Simulation summary

HfPdCuIn (space group F-43m), (110) surface, 13.6 Å film by WC -> computed bandgap energy 0.00 eV
KFeAgF6 (space group C2), (100) surface, 8.8 Å film by HSE12 -> computed bandgap energy 2.95 eV
GaAl4AsSb4 (space group Imm2), (100) surface, 8.6 Å film by r2SCAN+rVV10 -> computed bandgap energy 1.07 eV
YTaN2O (space group Pmc21) by hybrid DFT (HSE06) -> computed bandgap energy 3.64 eV [expt.: YTaN2O (alloy, Pnma): band gap = 2.1 eV (diffuse reflectance)]
CaCu2Al (space group P63/mmc), (10-10) surface, 10.9 Å film by hybrid DFT (HSE06) -> computed bandgap energy 0.00 eV
Pd₂SSe₂Te (space group #4), (1 0 0) facet, film thickness 18.3 Å by hybrid DFT (HSE06) -> computed bandgap energy 0.00 eV
zirconium sulfide (ZrS) (space group #129), (1 0 0) facet, film thickness 8.9 Å by DFT (r2SCAN) -> computed bandgap energy 0.00 eV [expt.: bulk ZrS (NaCl type, Fm-3m): band gap = 0 eV (a metal, no gap)]
OSr₂Te (space group #63) by DFT-PBEsol -> computed bandgap energy 1.42 eV
yttrium aluminum oxide (Y₄Al₂O) (space group #139), (1 0 0) facet, film thickness 9.1 Å by SOGGA -> computed bandgap energy 0.00 eV
Y-Nb-Ru compound Y₃NbRu₄ (space group #123) by HISS -> computed bandgap energy 0.00 eV
Br₅Cs₂MoO (space group #107), (1 0 0) facet, film thickness 11.2 Å by r2SCAN+D3(BJ) -> computed bandgap energy 1.29 eV
KLiZnTe2 (space group C2/m), (100) surface, 18.0 Å film by HSE12 -> computed bandgap energy 2.67 eV